First-principles data

compound	space group	case	observed	functional	remark	result
tetragonal ZrNbGa	I4/mmm	-	-	r2SCAN	-	heat of formation -0.51 eV atom⁻¹
triclinic ThSe2Br2	P-1	-	-	r2SCAN+rVV10	-	net spin moment 0.00 Bohr magnetons per atom
tetragonal MgCdZn2S4	I-42m	-	-	GW (G0W0@HSE06)	-	computed energy band gap 3.92 eV
VFe3Si2	P-3m1	-	-	r2SCAN	-	G-modulus 143 GPa; tensile modulus 357 GPa
rhombohedral K3B6O10Br	R3m	(21-31) surface plane	-	r2SCAN+rVV10	perhaps lowered by a distortion	surface formation energy 0.83 J m⁻²
monoclinic CdZn2O3	Cc	-	-	r2SCANh	-	heat of formation -1.48 eV atom⁻¹
FeAsO3	Pnma	-	-	r2SCAN+U	-	weak magnetic polarization (μ0M) 9.3 mT
MgGeO3 ilmenite	-	-	MgGeO3 (Pbca): optical gap 5.68 eV (polycrystal, 295 K, diffuse reflectance)	HSE06	-	computed minimum direct energy gap 6.08 eV; computed E_gap with SO coupling 5.94 eV
orthorhombic Fe13Zn3	Amm2	-	-	r2SCAN	-	G-modulus 53 GPa; tensile modulus 143 GPa
tetragonal CuCd2AlSe4	I-42m	-	-	r2SCAN	-	heat of formation -0.74 eV atom⁻¹
LiBeAsO4	I-4	-	-	r2SCAN	-	net spin moment 0.00 Bohr magnetons per atom
Ni5B2	C2/c	-	-	r2SCAN	-	K_0 249 GPa
hexagonal Y2Ni12Ge7	P-6	-	-	r2SCAN	-	K_0 160 GPa
Cs2SiO2(OH)2	C2/c	-	-	HSE06	-	computed minimum direct energy gap 5.61 eV
Ti2Ni	I4/mmm	-	-	r2SCAN	-	net spin moment 0.00 Bohr magnetons per atom
Mn4Co3	I4/mmm	double counting: fixed, bands: pbesol, kelvin: 600	-	PBEsol+DMFT at 600 K with a fixed double counting	-	magnetic-ion contribution to the states at the poorer edge of the DMFT gap (0 if there is no gap or a wide band sets it) 0.00 %; DMFT average long-lived local moment per Mn atom 3.20 Bohr magnetons
Mg3Nb6O11	P-3m1	-	volume 11.80 Å³/atom (diffraction)	r2SCAN	-	volume per atom 11.8 Å3/atom
ZrPdSn	F-43m	-	-	r2SCAN	-	K_0 129 GPa
monoclinic Pd2P2O7	C2/c	-	-	r2SCAN	-	volume per atom 12.7 Å3/atom
hexagonal Co2VSe3	P6_3/mmc	-	-	r2SCAN	-	K_0 85 GPa
tetragonal FeCo8	I4/mmm	-	-	PBEsol+DMFT at 600 K with a fixed double counting	-	magnetic-ion contribution to the states at the poorer edge of the DMFT gap (0 if there is no gap or a wide band sets it) 0.00 %; DMFT average long-lived local moment per Fe atom 1.94 Bohr magnetons
rhombohedral Zn3Al2Se6	R3	-	-	HSE06	-	computed minimum direct energy gap 2.85 eV; computed E_gap with SO coupling 2.77 eV
delafossite CuGaO2	R-3m	-	band gap 2.55 eV (powder, optical absorption); CuGaO2 (Pna21): band gap 1.47 eV (powder, diffuse reflectance absorption edge)	HSE06	-	computed minimum direct energy gap 3.82 eV; computed E_gap with SO coupling 2.45 eV
CuS2	Pnnm	-	-	the RPA on a reaction (on r2SCAN's orbitals)	-	RPA average voltage vs. Li down to 0.05 V 2.20 V
trigonal BaSnTeO6	P312	-	-	r2SCAN	-	K_0 94 GPa
orthorhombic Cl	Cmce	-	density 2030 kg/m³ (solid, solid at low temperature)	rev-vdW-DF2	-	density 2.28 g/cm3; formation energy with respect to competing phases -205 meV atom⁻¹
tetragonal Cd4Te2SeS	I-4	-	-	r2SCAN	-	density 5.48 g/cm3; formation energy with respect to competing phases 16 meV atom⁻¹; E_coh 2.45 eV atom⁻¹
orthorhombic CsLuCdTe3	Cmcm	-	-	an optimally tuned hybrid with spin-orbit coupling	-	computed energy band gap 2.57 eV
tetragonal Sc2Cu2In	P4/mbm	-	-	r2SCAN+rVV10	-	heat of formation -0.42 eV atom⁻¹
famatinite Cu3SbS4	-	-	-	derived from VASP (r2SCAN) and from the RPA on formation and cohesion (on r2SCAN's orbitals)	-	RPA correction to the DFT formation energy 0.016 eV atom⁻¹
orthorhombic HfZrSb	Pnma	-	-	r2SCAN	-	K_0 121 GPa
MgMnO3	R-3	-	-	PBEsol+DMFT at 600 K	-	magnetic-ion share of the DOS at whichever edge of that gap has the smaller share 64 %